Simulation summary

Calculations on a sheet of Ge2SSe with GGA-PBEsol yield a calculated band gap Eg of 1.0 eV.

Calculations on BaSrHf₂O₆ (R3m) (in the BaSrTi₂O₆ lattice) with GGA-PBE yield a calculated band gap Eg of 3.9 eV.

Calculations on bromargyrite (AgBr) (at p = 6 GPa) with GW (G0W0 from PBE) yield a calculated band gap Eg of 1.8 eV. Experimentally, AgBr (Fm-3m) at ambient pressure has a band gap of 2.68 eV.

Calculations on Mg4ZnS5 (I4/m) with HSE06@PBE yield a calculated band gap Eg of 2.8 eV.

Calculations on B₆N₅P (P6̄m2) with HSE06@PBE yield a calculated band gap Eg of 0.6 eV.

Calculations on InAuS3 (Cc) (-1.5% biaxial strain in the (001) plane) with HSE06@PBE yield a calculated band gap Eg of 2.0 eV.

With HSE06@PBE, we obtain for SnGe3O8 (Immm) a calculated band gap Eg of 3.0 eV.

With LDA, we obtain for MgS (Fm3̄m) (in the MgSe lattice) a calculated band gap Eg of 2.2 eV.

Calculations on NbMoN₂ (P3̄m1) (uniaxial strain ε = -1% along [0001]) with revTPSS yield a calculated band gap Eg of 0.0 eV.

With GGA-PBEsol, we obtain for SnGe3Si8 (P3m1) (-2% uniaxial strain along [0001]) a calculated band gap Eg of 0.0 eV.

With PBE+D2, we obtain for ScNiO₃ (P4mm) (at p = 3 GPa) a calculated band gap Eg of 0.0 eV.

With rev-vdW-DF2, we obtain for SnGeBi2Te5 (R3m) (-0.5% biaxial strain in the (0001) plane) (remark: doubtful: the gap is so narrow that the bands may be crossed or inverted) a calculated band gap Eg of 0.0 eV.

With HSE06@PBE, we obtain for an isolated sheet of As₂S₃ (εyy = +2%, other strain components zero, y in-plane and ⊥ shortest lattice vector) a calculated band gap Eg of 2.8 eV.

With GGA-PBE, we obtain for SnGe₂ (P6̄m2) a calculated band gap Eg of 0.0 eV.

With LAK, we obtain for ordered In₀.₅Ga₀.₅N (Pmc2₁) a calculated band gap Eg of 1.0 eV. Experimentally, In0.5Ga0.5N (alloy, wurtzite, P63mc) has a band gap of 1.75 eV (film, 295 K, optical absorption).

Calculations on ordered GaSe₀.₅S₀.₅ (P6̄m2) (-1.5% (0001) biaxial strain, out-of-plane dimension fixed) with HSE06@PBE yield a calculated band gap Eg of 2.0 eV.

With PBEsol+D3(BJ), we obtain for CuS (P4₂/mmc) (under biaxial strain of +1% in the (001) plane) a calculated band gap Eg of 0.0 eV.

Calculations on GeSi₂N₄ (Pm) (uniaxial strain ε = -1% along [010]) with optB88-vdW yield a calculated band gap Eg of 4.0 eV.

Calculations on anatase TiO2 (I41/amd) with LDA yield a calculated band gap Eg of 2.0 eV. When it is measured, the band gap is 3.26 eV (anatase).

Calculations on ordered Ga₀.₅Al₀.₅Bi (P3m1) (+3% (0001) biaxial strain, out-of-plane dimension fixed) with WC yield a calculated band gap Eg of 0.0 eV.

Calculations on TlGaPAs (Pmm2) (under biaxial strain of +1.5% in the (001) plane) with GGA-PBE yield a calculated band gap Eg of 0.0 eV.

Calculations on W₂Mo (Fmmm) with rVV10 yield a calculated band gap Eg of 0.0 eV.

With PBE0, we obtain for GeSiN2O (Cc) (at 6 GPa) a calculated band gap Eg of 6.1 eV.

Calculations on γ-Si₃N₄ (Fd3̄m) with HSE06@PBE yield a calculated band gap Eg of 4.8 eV. Experimentally, it has a band gap of 4.8 eV (c (cubic)).

With GGA-PBE, we obtain for LaLuAl₂O₆ (I4̄2m) (uniaxial strain ε = +1.2% along [001]) a calculated band gap Eg of 3.8 eV.

With LDA, we obtain for GaInO3 (R32) a calculated band gap Eg of 1.6 eV. Measurements on GaInO3 (β-Ga2O3 type, C2/m) find a band gap of 3.3 eV (approximate).

Calculations on MgZn₂O₃ (R3) (under biaxial strain of +2.4% in the (0001) plane) with GGA-PBEsol yield a calculated band gap Eg of 1.4 eV. In experiments on MgZn2O3 (alloy, P63mc), the band gap is 3.99 eV (film, optical transmission).

Calculations on Li₂TaNbO₆ (P4/mmm) with GGA-PBE yield a calculated band gap Eg of 1.6 eV.

Calculations on Pd3Fe (Pm-3m) (on the lattice of Co3Fe) with SCAN yield a calculated band gap Eg of 0.0 eV. When unstrained Pd3Fe (Fm-3m) is measured, the band gap is 0 eV (a metal, no gap).

With HSE06@PBE, we obtain for cubic CaHfO₃ (at p = 9 GPa) a calculated band gap Eg of 5.7 eV.

Calculations on InAl₂As₂Sb (Imm2) (uniaxial strain ε = -2% along [001]) with r²SCAN yield a calculated band gap Eg of 0.9 eV.

With GW (G0W0 from PBE), we obtain for AlBN₂ (R3m) a calculated band gap Eg of 4.6 eV.